Simulation summary

DFT-r2SCAN gives CaCuSbTe3 (P2_1/m) (remark: doubtful) a harmonic mean of the directional hole effective masses of 0.716 m_0. DFT-PBEsol predicts that calcium orthotellurate (Ca3TeO6) (R-3) has an elastic stiffness constant C13 of 58.00 GPa, an elastic stiffness constant C33 of 181.3 GPa, an elastic stiffness constant C44 of 57.11 GPa, a polycrystalline Poisson's ratio ν (Hill average) of 0.271, a longitudinal acoustic velocity (polycrystalline average) of 6.686 km/s and a shear sound speed (polycrystalline) of 3.749 km/s. WC predicts that NbSi2O6 (P-31m) (at the lattice parameters of NbGe2O6) has an average DOS within approximately ±0.2 eV of the Fermi level of 0.620 states/eV per atom. SOGGA predicts that Sn2V2SSe7 (P3m1) (on the lattice of Ti2V2SSe7) has a net magnetic moment μ of 0.12 μB/atom. rev-vdW-DF2 predicts that Sb4As2TeS3 (Cm) (-0.8% uniaxial strain along [010]) has an average DOS within approximately ±0.2 eV of the Fermi level of 0.030 states/eV per atom, an E_strain of 0.324 meV per atom and a σ (uniaxial, tension positive) of -0.486 GPa. DFT (LDA) predicts that Ir2CuAl4 (R-3m) has an average DOS within approximately ±0.2 eV of the Fermi level of 0.269 states/eV per atom. DFT-PBEsol predicts that Si (C2/m) (+1.2% biaxial strain in the (010) plane) has a harmonic mean of the directional hole effective masses of 0.243 m_0, an E_strain of 3.485 meV per atom and an average in-plane stress (tensile positive) of 2.212 GPa. Experimentally, unstrained Si (Fd-3m) has a hole mass of 0.49 m_e (300 K). DFT-HSE06 gives Cs2InBiI6 (Fm-3m) (+3% biaxial strain in the (111) plane) a lattice constant a of 12.77 Å, a mass per unit volume of 4.322 g/cm³, a mean nearest-neighbor separation of 3.336 Å, a minimum first-shell distance around Bi of 3.082 Å, a first-shell Bi bond distance (max.) of 3.082 Å and a relative change in the (111) interplanar spacing of -3.221 %. DFT-PBEsol predicts that Gd4PdO7 (C2/m) has a mean distance between the Gd site and its first-shell neighbors of 2.444 Å. DFT-PBEsol gives NbB (I41/amd) (at 10 GPa) a calculated E_g of 0.00 eV. Experiment gives NbB (B_f, Cmcm) at ambient pressure a band gap of 0 eV (a metal, no gap). PET-OMat-S (machine-learned potential) predicts that VAu (R-3m) has a volume of 15.7 Å³/atom. EAM (force field) predicts that Co2PtPd (Pmmm) (remark: without LO-TO splitting) has a highest phonon wavenumber at q = 0 (without LO–TO splitting) of 256 cm^-1. DFT-PBEsol gives BaCdPt (P4/nmm) an arithmetic mean of the Voigt and Reuss shear moduli of 18.70 GPa, a Young's modulus (Voigt–Reuss–Hill average) of 49.90 GPa, an elastic stiffness constant C11 of 73.64 GPa, an elastic stiffness constant C12 of 30.94 GPa, an elastic stiffness constant C13 of 43.61 GPa and an elastic stiffness constant C33 of 69.56 GPa. non-SCC DFTB+LJ (tight binding) predicts that monoclinic benzene (C6H6) (P2_1/c) (external pressure of 0.5 GPa) has a calculated E_g of 5.47 eV. OFR2 predicts that CoCr2Se4 (C2/m) (ε_biax = +3% in the (001) plane, all other strains zero) has a net magnetic moment μ of 1.01 μB/atom. MS-B86bl gives Ta2Pb (I4/mmm) an average DOS within approximately ±0.2 eV of the Fermi level of 0.422 states/eV per atom and a ⟨v_F⟩ of 5.408 10⁵ m/s. r2SCANh predicts that Mo3Se4Te2 (P3m1) (external pressure of 1 GPa) has a calculated E_g of 1.08 eV. BLYP+D3 predicts that Mg2SnZnO4 (P2/m) has an electron band mass of 0.68 m_0. HSE06+D3 predicts that ZrPt2S6 (C2/m) has a volume of 20.3 Å³/atom. DFT-PBEsol predicts that NaLi2LuP2 (P-3m1) has a softest optical mode frequency at q = 0 (negative if unstable) of 121.7 cm^-1, a relative permittivity ε_r (electronic contribution, averaged over directions) of 10.97 and a direction-averaged n(0) of 3.311. vdW-DF predicts that Pb3Si13 (R3m) (remark: doubtful: it includes the strain energy of another functional's geometry) has a formation energy of 0.31 eV atom⁻¹. DFT-PBEsol predicts that Fe4Ir8In3Ga (Pm-3m) has a mass per unit volume of 15.57 g/cm³, a mean nearest-neighbor separation of 2.620 Å, a lattice constant a of 6.145 Å and an average of the 14 shortest interatomic distances from the Ir site of 2.838 Å. DFT-PBEsol predicts that an atomically thin sheet of TaSSe (uniaxially strained by +3% along a shortest lattice vector, transverse dimensions unchanged) has a softest optical mode frequency at q = 0 (negative if unstable) of 156.6 cm^-1. DFT-r2SCAN predicts that Zn2InSb2 (I4/mmm) has a volume of 25.3 Å³/atom. GLLB-SC gives wurtzite-stannite copper cadmium germanium sulfide (Pmn2_1) an electron band mass of 0.17 m_0. PET-OMat-S (machine-learned potential) predicts that NbNi2 (Fd-3m) has a compression modulus of 198 GPa. SCAN predicts that fcc iridium has a volume of 13.6 Å³/atom. Experimentally, Ir (Fm-3m) has a volume of 14.15 Å³/atom (diffraction). DFT-r2SCAN gives Al5SeS4 (Immm) (on the lattice of Sc5SeS4) a compression modulus of 63 GPa. DFT-r2SCAN predicts that magnesium hexafluorozirconate (MgZrF6) (P4/mmm) has a volume of 16.7 Å³/atom. HSE06+D3 predicts that C3H5AuClN (P2_1/m) has a minimum first-shell distance around C of 1.089 Å and a first-shell C bond distance (max.) of 1.154 Å. MACE-MPA-0 (machine-learned potential) predicts that Ba3CaSn2O8 (P-3m1) has a volume of 18.4 Å³/atom. DFT (LDA) gives Pd2As (Cmc21) (-3.6% biaxial strain in the (001) plane) an average DOS within approximately ±0.4 eV of the Fermi level of 0.391 states/eV per atom.